First-principles data

## BaThO3 [Imma]
r²SCAN+rVV10 results
mean atomic volume: 18 Å³/atom
experiment: BaThO3 (Pm-3m): volume = 17.98 Å³/atom (diffraction)

## cubic La$_5$Sm$_3$Mg$_2$Cu$_2$ [#216]
DFT (r2SCAN) results
remark: 4f levels left out
theoretical band gap: 0.0 eV

## monoclinic Re$_4$Os$_5$Pd [#8], no spin
DFT (r2SCAN) results
crystallographic density D$_x$: 20.93 g/cm^3
energy of cohesion: 7.51 eV/atom
density of states at the Fermi energy: 0.614 per eV per atom

## LaRhSi [P213]
DFT (PBE) results
magnetization M: 0.0 Bohr magnetons per atom

## cubic MnCuZn$_2$ [#225]
DFT (r2SCAN) results
bulk modulus: 114 GPa

## rhombohedral Ca$_2$TiGeO$_6$ [#148]
DFT (r2SCAN) results
high-frequency dielectric constant ε$_∞$ (r2SCAN): 4.67

## triclinic CsFe$_2$AsO$_3$(AsO$_4$) [#1]
r²SCAN+U results
magnetization M: 0.0 Bohr magnetons per atom

## orthorhombic CsPO$_2$F$_2$ [#74]
hybrid DFT (HSE06) results
formation energy from the elements: -2.6 eV/atom

## double perovskite Pr$_2$CoTiO$_6$
PBEsol+DMFT at 600 K, paramagnetic results
remark: 4f moments left out; 4f levels left out
max. local √⟨m_z²⟩ (DMFT): 2.88 Bohr magnetons
largest persistent on-site moment along one axis in the paramagnetic DMFT solution: 2.8 Bohr magnetons
paramagnetic bandgap E$_g$ calculated with DMFT: 2.9 eV

## tetragonal SrRh$_4$SnAs$_2$ [#123], no spin
DFT (r2SCAN) results
G: 52 GPa
Young's modulus (Y): 133 GPa

## triclinic VBO$_3$ [#2]
DFT (PBE) results
largest site-resolved magnetic moment: 0.62 Bohr magnetons
net magnetization: 0.00 T
magnetic energy difference ΔE = E$_{other}$ − E$_{FM}$ (lowest-energy other order): -31 meV per magnetic atom
experiment: VBO3 (R-3c): net moment = 0.362 μB/atom (from static magnetisation)

## monoclinic Tl$_2$Hg$_3$S$_4$ [#15]
r²SCAN+rVV10 results
theoretical band gap: 1.8 eV
experiment: optical gap = 2.05 eV (at an unstated temperature)

## CsO3 [P21/c]
DFT (r2SCAN) results
formation energy from the elements: -0.7 eV/atom

## tetragonal NaAuF$_6$ [#132], no spin
DFT (PBE) results
mean atomic volume: 15 Å³/atom

## monoclinic Sr$_2$MgIrO$_6$ [#12]
DFT (r2SCAN) results
mean atomic volume: 12 Å³/atom

## monoclinic FeTiO$_3$ [#9]
r²SCAN+U results
maximum altermagnetic spin splitting: 0.07 eV
average altermagnetic spin splitting: 0.019 eV
energy of the lowest non-altermagnetic order relative to the lowest altermagnetic order: 2.0 meV per magnetic atom

## RbNaFeO(PO4) [P21/m]
DFT (r2SCAN) results
largest site-resolved magnetic moment: 3.55 Bohr magnetons
net magnetization: 0.00 T
magnetic energy difference ΔE = E$_{other}$ − E$_{FM}$ (lowest-energy other order): -323 meV per magnetic atom

## triclinic TlIrF$_8$ [#2]
DFT (r2SCAN) results
theoretical E$_g$^dir: 0.80 eV

## trigonal K$_2$VH$_7$ [#156], no spin
DFT (r2SCAN) results
formation energy from the elements: 0.0 eV/atom

## MnGa3 [Pm-3m]
DFT (r2SCAN) results
mean atomic volume: 16 Å³/atom

## tetragonal Ru$_2$Ge$_3$ [#116]
hybrid DFT (HSE06) results
theoretical band gap: 0.8 eV
experiment: band gap = 0.34 eV (tetragonal (high-temperature), high-temperature phase, from resistivity, resistivity vs temperature)

## BaNiC2 [Cmcm]
hybrid DFT (HSE06) results
theoretical E$_g$^dir: 0.88 eV

## SiCH6Br2 [Cm]
r²SCAN+D4 results
formation energy from the elements: -0.2 eV/atom

## cubic Ir$_3$Sn [#221]
DFT (PBE) results
bulk modulus: 257 GPa